- Al2B2N3As in Pmm2: HSE06@PBE calculated smallest direct gap 2.039 eV
- CaZnAsF in P-6m2, at 6 GPa: CHGNet 0.3.0 (machine-learned potential) volume per atom 23 A^3/atom
- Ti2HgC2 in P4mm, +1.5% uniaxial strain along [110], other dimensions held: GGA-PBEsol electronic density of states near the Fermi level (within about 0.2 eV) 0.306 states/eV per atom
- STeW in #186, P3m1-ordered, unlike-pair fraction 40%: PBE+D3(BJ) calculated density 9.317 g/cc, average nearest-neighbour interatomic distance 2.523 Å
- potassium niobate in #38: GGA-PBEsol a-axis lattice constant 3.963 Å, lattice constant b 5.681 Å, c lattice constant 5.698 Å, calculated density 4.660 g/cc, distance from potassium to the closest atom in its first coordination shell 2.738 Å; vs measured: a = 3.971, b = 5.697, c = 5.72 Å (diffraction, on the paper's own axes), density = 4.62 g/cm³ (distorted perovskite)
- V2W in #227: PET-OMAD-S (machine-learned potential) arithmetic mean of the Voigt and Reuss shear moduli 83.24 GPa, Young's modulus (Voigt–Reuss–Hill average) 222.8 GPa, elastic stiffness constant C11 353.2 GPa, elastic stiffness constant C12 168.1 GPa, elastic stiffness constant C44 77.57 GPa, Voigt-Reuss-Hill Poisson ratio ν_VRH 0.338
- AlB3N4 in #25: rev-vdW-DF2 longest N–X distance (X = first-shell neighbor) 1.585 Å
- CNbSiTa in #123: GGA-PBEsol calculated band-gap energy 0.0 eV
- CCrNTi in #123, -3% axial strain along [100] at fixed cross-section: r²SCAN (remark: not the ground state) electronic density of states near the Fermi level (within about 0.2 eV) 0.243 states/eV per atom, Fermi velocity averaged over the Fermi surface 3.699 10⁵ m/s, spin polarisation of the electronic states near the Fermi level 52.17 %, maximum spin magnetic moment on a single atom 2.240 μB
- AgCu2Pt in #123: MS2 (remark: doubtful) Fermi velocity averaged over the Fermi surface 8.236 10⁵ m/s
- LaMgMoNaO6 in #216: DFT-LDA calculated band-gap energy 1.8 eV
- Cd2SeTe in #166: GGA-PBEsol formation energy -0.3 eV atom⁻¹
- epsilon-Ag3Sn in Pmmn, +1.5% biaxial strain in the (010) plane: PET-MAD-S 1.6 (machine-learned potential) strain energy per atom 2.334 meV/atom, avg. in-plane stress (+ = tension) 1.285 GPa
- MoNbSi8W2 in #10: DFT-LDA volume per atom 13 A^3/atom
- Mg4CBr4 in I4/mmm, at 1.5 GPa: HSE06@PBE calculated band-gap energy 1.9 eV
- CHf4N3 in #12, C2/m-ordered, unlike-pair fraction 42%: GGA-PBEsol electronic density of states near the Fermi level (within about 0.4 eV) 0.250 states/eV per atom, energy measured from that of the C2/m ordering with an unlike-pair fraction of 46% 4.784 meV/atom
- BaAl2HfO6 in P4/mmm: GGA-PBEsol volume per atom 10 A^3/atom
- HfO6SnZn2 in #146, +1.6% biaxial (10-10) strain at constant perpendicular cell length: r²SCAN CBM effective mass 0.30 m₀
- β-O8P2Pb3: rev-vdW-DF2 CBM effective mass 0.57 m₀
- gallium(II) sulfide, nanosheet, εyy = +6%, other strain components zero, y in-plane and ⊥ shortest lattice vector: LDA (VWN) calculated band-gap energy 1.4 eV
- Co2FeMnNi4 in #25, +4.5% shear deformation between [010] and [001]: PET-OMat-S (machine-learned potential) strain energy per atom 9.223 meV/atom, σ_shear 5.926 GPa
- 1T-titanium ditelluride in #164: DFT-LDA (remark: without LO-TO splitting) highest Γ-point phonon frequency 277 cm⁻¹
- calcium disilicide in #213: r²SCAN bulk elastic modulus 69 GPa
- Al3Co3CuPt in #99: r²SCAN (remark: doubtful) electronic density of states near the Fermi level (within about 0.2 eV) 0.435 states/eV per atom